Within PBE0, rhombohedral silver tantalate (space group R3c) (based on the r2SCAN crystal structure) is found to have a calculated lowest direct bandgap of 4.29 eV.

Within BLYP, Ba3Ho2P4S16 (space group Pbcn) (remark: 4f levels left out) is found to have a calculated lowest direct bandgap of 2.37 eV.

nickelous carbonate (space group R-3c) was studied in PBE0, where its calculated lowest direct bandgap equals 6.21 eV.

BiVO2(SeO3)2 (space group P21/c) was studied in optB86b-vdW, where its calculated lowest direct bandgap equals 2.40 eV.

Within HSE06+D3, Bi4O3(BO3)2 (space group P21/c) is found to have a calculated lowest direct bandgap of 4.05 eV. As measured, Bi4O3(BO3)2 (P21/c) has a band gap of 3.02 eV.

NaIn(TeO3)2 (space group Pbca) (based on the r2SCAN crystal structure) was studied in LAK, where its calculated lowest direct bandgap equals 3.68 eV.

alpha-manganous sulfate was studied in vdW-DF-cx, where its calculated lowest direct bandgap equals 2.45 eV.

potassium enneahydridorhenate (space group P-62m) was studied in B3LYP, where its calculated lowest direct bandgap equals 6.90 eV.

Within LDA, beta-alumina (NaAl11O17) is found to have a calculated lowest direct bandgap of 4.73 eV. In experiments on NaAl11O17 (P63/mmc), the band gap is 6.0 eV (β-alumina).

red bronze KMo3O9 was studied in r2SCAN+D3, where its calculated lowest direct bandgap equals 0.76 eV.

strontium tetraborate (space group Pmn21) was studied in HSE06, where its calculated lowest direct bandgap equals 9.56 eV.

Within r2SCAN+D4, CsCdInTe3 (space group C2/c) is found to have a calculated lowest direct bandgap of 1.73 eV. Experiment gives CsCdInTe3 (C2/c) a band gap of 1.78 eV (monoclinic).

Within an optimally tuned hybrid with spin-orbit coupling, RbSn2Br5 (space group I4/mcm) (lattice parameters and atomic positions from r2SCAN+rVV10) is found to have a calculated lowest direct bandgap of 3.97 eV. Measurements on RbSn2Br5 (I4/mcm) find an optical gap of 3.08 eV (powder, 295 K, diffuse reflectance).

lithium zinc nitride (space group F-43m) (based on the r2SCAN crystal structure) was studied in HSE06, where its calculated lowest direct bandgap equals 1.90 eV. Experiment gives it a band gap of 1.91 eV (at an unstated temperature).

Within PBE0, thallium bismuth ditelluride (space group R-3m) is found to have a calculated lowest direct bandgap of 1.32 eV.

rock-salt manganous oxide (space group Fm-3m) was studied in AM05, where its calculated lowest direct bandgap equals 1.11 eV.

Within HSE06, caesium antimony bromide (space group P-3m1) (lattice parameters and atomic positions from r2SCAN+rVV10) is found to have a calculated lowest direct bandgap of 2.38 eV. As measured, it has a band gap of 2.36 eV (trigonal).

Pb2VO2(SeO3)2Cl (space group P21) (based on the r2SCAN crystal structure) was studied in HISS, where its calculated lowest direct bandgap equals 3.06 eV.

Within HSE06, empressite (AgTe) is found to have a calculated lowest direct bandgap of 0.83 eV. In experiments on it, the band gap is 0.73 eV (orthorhombic).

Within MS2, Dy4GaSbS9 (space group Aea2) (remark: 4f levels left out) is found to have a calculated lowest direct bandgap of 2.57 eV. Experimentally, it has a band gap of 2.58 eV (orthorhombic).

Within TASK, β-cadmium tellurite (based on the r2SCAN crystal structure) is found to have a calculated lowest direct bandgap of 3.90 eV.

Within rVV10, 3C-carborundum (space group F-43m) is found to have a calculated lowest direct bandgap of 4.72 eV. Experimentally, it has a smallest direct gap of 5.8 eV (3C, X5v-X1c critical point transition, assigned with band calculation, reflectivity).

Within vdW-DF2, Cs2MgGe3Se8 (space group P212121) is found to have a calculated lowest direct bandgap of 0.96 eV. Experiment gives it a band gap of 2.04 eV (orthorhombic).

Na3WO4Cl (space group P4/nmm) (based on the r2SCAN crystal structure) was studied in TASK, where its calculated lowest direct bandgap equals 6.25 eV.